Calculations on a Zn₂IrTi(110) slab (F4̄3m) (8.6 Å film) with optB88-vdW (remark: doubtful: the cells may differ in a second way, such as a distortion that only some of them made, so their differences needn't come from the stated change) yield a N(E) within ~0.2 eV of EF of 0.652 states/eV per atom.
With r²SCAN, we obtain for Cu₉Ag (Pmmm) a calculated band gap of 0.00 eV.
Calculations on KZn4Bi3 (R-3m) with PET-OMat-S (machine-learned potential) yield a single-crystal elastic constant C44 of 3.03 GPa, a maximum phonon frequency at Γ (simulation cell) of 147.6 cm-1, a Poisson's ratio from the Hill-averaged bulk and shear moduli of 0.397, a polycrystalline P-wave velocity of 2.215 km s⁻¹, an aggregate shear-wave velocity VS of 0.915 km s⁻¹ and a Debye temperature from elastic constants of 99.20 K.
Calculations on Ba2YOsO6 (Fm-3m) with OFR2 (remark: not the ground state) yield a maximum site-projected spin moment of 1.939 μ_B. Experiment gives it an ordered moment of 1.65 μB (cubic ordered double perovskite, for Os, 3.5 K, magnetic neutron powder diffraction).
With r²SCAN, we obtain for a GaZn₂La₃(100) slab (Cmmm) (5.2 Å film) a work function Φ of 2.70 eV.
Calculations on neutral Bᵢ in PdCo₃ (P4/mmm) (32-atom cell) with r2SCAN+rVV10 yield a N(E) within ~0.4 eV of EF of 0.844 states/eV per atom, a spin polarization near the Fermi level of -68.27 % and a maximum site-projected spin moment of 2.080 μ_B.
With GGA-PBEsol, we obtain for a neutral Br vacancy in CsI2Br (Pnma) (32-atom cell, from the pure elements) a formation energy E_f of 1.51 eV.
Calculations on the (10-10) surface of NbIrIn (P-62m) (6.7 Å film) with r²SCAN yield a N(E) within ~0.2 eV of EF of 0.797 states/eV per atom.
Calculations on Cd₃Mg₂S₂Se₃ (Cm) with HISS yield a calculated band gap of 2.54 eV.
Calculations on a Mg₃Se₂Te(010) slab (Cc) (6.5 Å film) with MGGAC yield an electron affinity of 2.88 eV.
With optB88-vdW, we obtain for Ca₂Ba₂P₂O (I4/mmm) a volume per atom of 25.8 Å^3/atom.
Calculations on neutral V_Ca (11-fold site) in Ga₄Mg₂Ca₃ (C2/m) (27-atom cell, from the pure elements) with r²SCAN yield a formation energy E_f of 2.27 eV.
With r2SCAN+rVV10, we obtain for scheelite-type CrSrO₄ a volume per atom of 13.6 Å^3/atom. In experiments on CrSrO4 (P21/c), the volume is 14.26 Å³/atom (diffraction).
Calculations on the (110) surface of ZrIr2Zn (Fm-3m) (4.4 Å film) with GGA-PBEsol yield a N(E) within ~0.2 eV of EF of 0.599 states/eV per atom.
Calculations on a (111) film of YbPb3 (about 8 Å thick) with r²SCAN yield a calculated band gap of 0.00 eV.
With GGA-PBEsol, we obtain for neutral Co_Fe (14-fold site) in PtCo₄Fe₃ (I4/mmm) (32-atom cell, from the pure elements) a formation energy E_f of 0.31 eV.